1. Sr2Bi2O2Se3 (C2/m), at 4 GPa: DFT-r2SCAN volume per atom 23.0 A^3/atom [lab value: Sr2Bi2O2Se3 (P21/c) at ambient pressure: volume 24.33 Å³/atom (295 K, diffraction)]
2. β-SnSe: DFT-r2SCAN (remark: doubtful: it includes the strain energy of another functional's geometry) formation energy -0.44 eV atom⁻¹ [lab value: formation enthalpy -94.5 kJ/mol (β, 298 K)]
3. HfTi7O16 (P1), +2% uniaxial strain along [001]: DFT-HSE06 theoretical smallest direct gap 3.957 eV
4. PtSnSe3 (No. 12): r2SCAN+rVV10 a-axis lattice constant 15.60 Å, length of lattice vector b 3.748 Å, c lattice constant 9.687 Å, calculated density 6.816 g/cc, mean nearest-neighbour distance 2.487 Å, angle β between the conventional lattice vectors a and c 108.6 degrees
5. ScOI (No. 12), -3% biaxial strain in the (100) plane: DFT (LDA) CBM effective mass 1.48 mₑ
6. AgGaS2 (No. 156), +3% uniaxial strain along [11-20], other dimensions held: DFT-HSE06 theoretical smallest direct gap 1.777 eV, m_h* (harmonic average over directions) 0.565 mₑ, elastic strain energy 3.460 meV/atom, uniaxial tensile stress (negative in compression) 1.722 GPa [lab value: unstrained AgGaS2 (I-42d): band gap 2.7 eV (300 K, thermal gap)]
7. Cs2KRhCl6 (Fm-3m): PET-OMat-S (machine-learned potential) volume per atom 31.5 A^3/atom
8. K2HfBr5I (I4mm): DFT (LDA) m_h* (harmonic average over directions) 0.841 mₑ
9. CClN (Pmmn), at 3 GPa: PET-OMat-S+D3(BJ) (machine-learned potential) (remark: without LO-TO splitting) top zone-centre optical mode 2256 cm^-1 [lab value: CClN (Pmmn) at ambient pressure: highest zone-centre phonon 2210 cm⁻¹ (polycrystal, 78 K, Raman)]
10. Rh2CoSi (No. 139): DFT-PBEsol volume per atom 12.3 A^3/atom
11. ordered Zr0.5Hf0.5WC2 (No. 12): MACE-MPA-0 (machine-learned potential) bulk modulus K 342 GPa
12. Ag2ZnO4 (I41/a): MACE-MPA-0 (machine-learned potential) formation energy -0.45 eV atom⁻¹